DFT results

ordered Hf0.25Ti0.75GaSb [I4mm, tetragonal] by PET-MAD-S 1.6 (machine-learned potential) => volume 19.8 Å³/atom
YLiCl4 [C2/m, monoclinic], +1% uniaxial strain along [010] by rVV10 (remark: without LO-TO splitting) => highest phonon wavenumber at q = 0 (without LO–TO splitting) 300 cm^-1
TiSiC2 [R3m, rhombohedral], -1% biaxial strain in the (0001) plane by HSE => volume 11.4 Å³/atom
ordered Rb0.5Na0.5NbO3 [Pm, monoclinic] by SG4 (remark: doubtful: the cell's symmetry or starting geometry may have kept it from a lower structure) => hole conductivity effective mass (directional harmonic mean) 1.544 mₑ
Cu2GaIn3 [P-4m2] by r2SCAN+rVV10 => density of states N(E) averaged over approximately E_F ± 0.2 eV 0.314 states/eV per atom
scheelite SrWO4 [I41/a] by LDA => volume 13.7 Å³/atom
MgCdAsO4F [C2/c, monoclinic] by GGA-PBEsol => E_form -1.94 eV/atom
InAu2CuSb2 [P-4m2, tetragonal] by TPSS => computed VBM–CBM gap 0.00 eV
CaP2 [P21/m, monoclinic], on the lattice of CaAs2 by LDA => density of states N(E) averaged over approximately E_F ± 0.2 eV 0.238 states/eV per atom
Ca3PBr3 [Pm-3m] by DD-r2SCANH => computed VBM–CBM gap 3.17 eV
InCa2 [I4/mmm, tetragonal] by r²SCAN => density of states N(E) averaged over approximately E_F ± 0.2 eV 0.608 states/eV per atom, Fermi-surface average of v_F 6.191 10⁵ m/s, intraband plasma frequency ω_p (isotropic average) 4.820 eV, basal-plane Drude plasma energy ħω_p 4.713 eV, Drude ħω_p (c-axis component) 5.027 eV, ρ_0λ averaged over transport directions 15.75 10⁻¹⁶ Ω m²
RhTe5 [Cmmm], at 1.5 GPa by r²SCAN => density of states N(E) averaged over approximately E_F ± 0.2 eV 0.440 states/eV per atom
Al2ScN3 [P3m1, trigonal] by r²SCAN => unit cell dimension a 3.195 Å, cell parameter along the c axis 7.968 Å, ρ_calc 3.323 g/cm^3, average nearest-neighbor distance ⟨d_NN⟩ 1.922 Å, shortest N nearest-neighbour distance 1.886 Å, maximum distance from N to its first-shell neighbors 2.147 Å
PtNb4 [Fmmm, orthorhombic] by LDA => density of states N(E) averaged over approximately E_F ± 0.2 eV 1.064 states/eV per atom
VNbTa4N6 [P-6, hexagonal] by MACE-MPA-0 (machine-learned potential) => polycrystalline shear modulus in the Voigt-Reuss-Hill approximation 85.17 GPa, modulus of elasticity (Hill average) 228.8 GPa, single-crystal elastic constant C11 371.0 GPa, single-crystal elastic constant C12 231.6 GPa, single-crystal elastic constant C13 145.5 GPa, single-crystal elastic constant C33 408.8 GPa
YLaMg4 [F-43m, cubic], -3% biaxial strain in the (110) plane by HSE => lowest zone-centre optic mode frequency (negative when imaginary) 60.03 cm^-1
AlFe [Imma, orthorhombic] by HSE (remark: doubtful: it relaxed to a cell whose proportions differ from the given one's by over 8%) => volume 13.3 Å³/atom [experiment: AlFe (Pm-3m): volume = 12.32 Å³/atom (diffraction)]
GaNb [Cmcm, orthorhombic] by LDA (remark: doubtful: the average over energy may be far from the value at the Fermi level itself, and can even change the other way) => density of states N(E) averaged over approximately E_F ± 0.2 eV 0.261 states/eV per atom
AlGaSSe2 [Cc, monoclinic] by PET-MAD-S 1.6 (machine-learned potential) => E_form -0.92 eV/atom
ordered Hf0.5Ti0.5Se2 [P2/m, monoclinic], at 2 GPa by r2SCAN+D3(BJ)+SOC => volume 22.3 Å³/atom
HgRb2Te [Fm-3m, cubic] by PET-OMat-S (machine-learned potential) => longitudinal sound speed in the polycrystalline material 2.139 km s⁻¹, polycrystalline shear wave velocity 1.243 km s⁻¹, θ_D^el 118.3 K
TiHf2Se3Te3 [P3m1, trigonal], at 1.5 GPa by r²SCAN => density of states N(E) averaged over approximately E_F ± 0.2 eV 0.230 states/eV per atom
KTlPbI4 [Cm] by HSE => volume 45.1 Å³/atom
Al3As2Sb [I-4m2, tetragonal] by HSE => computed min. direct gap 1.899 eV, hole conductivity effective mass (directional harmonic mean) 0.242 mₑ, polycrystalline shear modulus in the Voigt-Reuss-Hill approximation 39.85 GPa, modulus of elasticity (Hill average) 99.77 GPa, single-crystal elastic constant C11 126.9 GPa, single-crystal elastic constant C12 24.50 GPa
La3P2S [Immm] by MACE-MPA-0 (machine-learned potential) => E_form -1.85 eV/atom
SnGa2Si3O11 [P1, triclinic] by HSE06+D3(BJ) => E_form -2.32 eV/atom
LiFeF6 [R-3] by HSE => volume 12.3 Å³/atom
In5NAs3Sb [R3m, rhombohedral], at 2 GPa by SevenNet-0 (machine-learned potential) (remark: without LO-TO splitting) => highest phonon wavenumber at q = 0 (without LO–TO splitting) 489 cm^-1
RuK2ClBr5 [I4mm, tetragonal] by r²SCAN (remark: doubtful: it relaxed to a cell whose proportions differ from the given one's by over 8%) => net magnetization 0.22 Bohr magnetons per atom
CrSbF6 [R-3], +1.5% shear strain between [1-100] and [0001] by r²SCAN (remark: doubtful: it relaxed to a cell whose proportions differ from the given one's by over 8%) => net magnetization 0.38 Bohr magnetons per atom
Ga2CuCo [I-4m2, tetragonal] by HSE => volume 12.5 Å³/atom
double perovskite TaLa2NaO6, -1.6% biaxial strain in the (010) plane by r2SCAN+SOC => volume 13.6 Å³/atom